Crystal  Space group  System  Method  Remark  Result  experiment
BiBrCdO2  P21/m, #11  -  HSE06 hybrid DFT  -  calculated minimum direct band gap 3.90 eV; calculated Eg (with SOC) 3.52 eV; calculated lowest direct energy gap with spin–orbit effects 3.74 eV  BiBrCdO2 (alloy, I4/mmm): band gap 2.76 eV (nanostructure, diffuse reflectance)
Na2MnGeO4  Pc  -  r2SCAN+U  -  maximum local spin magnetic moment μ_spin within a sphere 4.04 μB; stabilization energy of the best altermagnetic state over the best competing magnetic state -0.8 meV per magnetic atom  -
Ag14AuGa  Amm2, #38  -  r2SCAN meta-GGA  -  N(EF) including spin-orbit coupling 0.25 per eV per atom  -
Eu2LaNSn  P4/mmm, #123  -  r2SCAN+rVV10  -  principal component of the electric field gradient at the lanthanum site -29.3 ×10²¹ V/m²; asymmetry parameter of the electric field gradient at La 0.00; absolute value of eQV_zz/h at the lanthanum nucleus 146 MHz; highest NQR transition frequency for La 31.3 MHz; principal component of the electric field gradient at the europium site -34.0 ×10²¹ V/m²; asymmetry parameter of the electric field gradient at Eu 0.07  -
Cu2InSe2S  Cc  -  r2SCAN meta-GGA  -  principal component of the electric field gradient at the indium site -3.71 ×10²¹ V/m²; asymmetry parameter of the electric field gradient at In 0.96; absolute value of eQV_zz/h at the indium nucleus 69.3 MHz; highest NQR transition frequency for In 10.6 MHz; principal component of the electric field gradient at the sulfur site 4.80 ×10²¹ V/m²; asymmetry parameter of the electric field gradient at S 0.09  -
NaLi2I2Br  Cmc21  -  r2SCAN+rVV10  -  hole effective mass along c 1.2 m₀; hole mass along the b-axis 3.8 m₀  -
Co7Pd  Fm-3m  -  r2SCAN meta-GGA  -  net magnetization 1.74 T; Fermi-level spin polarization -66 %  -
HoIr  Pm-3m  -  r2SCAN meta-GGA  4f levels left out  calculated Eg (with SOC) 0.00 eV  -
Fe6Pd12N  R-3m  -  r2SCAN meta-GGA  -  density of states at the Fermi energy 0.55 per eV per atom  -
Br8Ga2Mn3  C2/m, #12  -  r2SCAN+U+rVV10  -  volume per atom 29.5 A^3/atom  -
Ca2NiPt4Sn3  P-4m2  -  HSE06 hybrid DFT  -  calculated band-gap energy 0.00 eV  -
Pd12Si6Sr  R-3m, #166  -  r2SCAN meta-GGA  -  E_form -0.68 eV/atom  -
K3NpPm3S8  R-3m, #166  -  r2SCAN+rVV10  -  principal component of the electric field gradient at the potassium site -1.50 ×10²¹ V/m²; asymmetry parameter of the electric field gradient at K 0.19; absolute value of eQV_zz/h at the potassium nucleus 2.19 MHz; highest NQR transition frequency for K 1.10 MHz  -
Ho2O2Sb  I4/mmm, #139  -  r2SCAN meta-GGA  -  dNN(Ho–O) 2.20 Å; dNN(Ho–Sb) 3.48 Å  -
V5WCr6  Cmmm  -  r2SCAN meta-GGA  -  E_form 0.04 eV/atom  -
Sr6Al2Sn  Immm  119Sn Mössbauer spectrum  r2SCAN meta-GGA  -  average isomer shift relative to CaSnO3 or SnO2 2.00 mm/s  -
Sr2MgCu3Ge4  P-4m2  -  r2SCAN meta-GGA  -  incompressibility 70 GPa  -
Ca5N5Nb  Cm, #8  -  r2SCAN shifted to the HSE06 gap  -  refractive index along the b axis at 589 nm 2.49; RI (589 nm, ⊥ bc plane) 2.52; n (E ∥ c, λ = 589 nm) 3.02  -
VOF3  Pm  -  HSE06 hybrid DFT  -  calculated minimum direct band gap 4.78 eV; calculated Eg (with SOC) 4.73 eV  -
O2SSmY  P3m1, #156  -  r2SCAN meta-GGA  -  DOS effective mass md* of the conduction band 1.1 m₀; NC (300 K) 2.8e+19 per cm³; gap to the next-higher conduction band 2.16 eV; valence-band hole effective mass 1.2 m₀; hole density-of-states effective mass 3.0 m₀; valence-band effective DOS at room temperature 1.3e+20 per cm³  -
NdVO4  I41/amd  -  GW (G₀W₀@r2SCAN)  4f levels left out  calculated band-gap energy 5.25 eV  optical gap 3.72 eV (zircon, single crystal, 298 K, direct, optical absorption)
InPtTb  P-62m, #189  -  r2SCAN meta-GGA  -  absorptive part ε2 of the interband dielectric function averaged from 800 to 2500 nm 23  -
CoGa4Ti5  P4/mmm, #123  -  r2SCAN meta-GGA  -  incompressibility 130 GPa  -
V32N3  P2/m  -  r2SCAN meta-GGA  -  dNN(V–N) 1.91 Å; first-neighbor distance r(V–V) 2.47 Å  -